Crystal & Symmetry & Case & lab value & Method & Remark & Result \\
\hline
CsLi2Sb & Pmmn & - & - & DFT (PBEsol) & without LO-TO splitting & top zone-centre optical mode 397 cm-1 \\
MnAlGe & #107 & - & - & DFT (r2SCAN) & without LO-TO splitting & top zone-centre optical mode 410 cm-1 \\
YHCl2 & #194 & - & - & rVV10 & without LO-TO splitting & top zone-centre optical mode 1216 cm-1 \\
BaAg2Sn2 & I4/mmm & +0.75% biaxial strain in the (100) plane & - & PET-OMAD-S (machine-learned potential) & without LO-TO splitting & top zone-centre optical mode 154 cm-1 \\
BaFeO3 & #221 & ε_biax = -0.75% in the (001) plane & unstrained BaFeO3 (cubic perovskite, Pm-3m): saturation moment per atom = 0.7 μB (powder, in a saturating field, magnetisation) & DFT (r2SCAN) & - & net magnetization 0.80 μB per atom \\
SiO2 & #72 & - & SiO2 (quartz, P3121): band gap = 9.0 eV (approximate) & DD-r²SCANH & - & calculated band gap 10.31 eV \\
TiMo3S6Te2 & P3m1 & +3% biaxial strain in the (0001) plane & - & rVV10 & - & calculated band gap 0.00 eV \\
Mo2GaC MAX phase & - & - & - & MS1 & - & E_f -0.07 eV/atom \\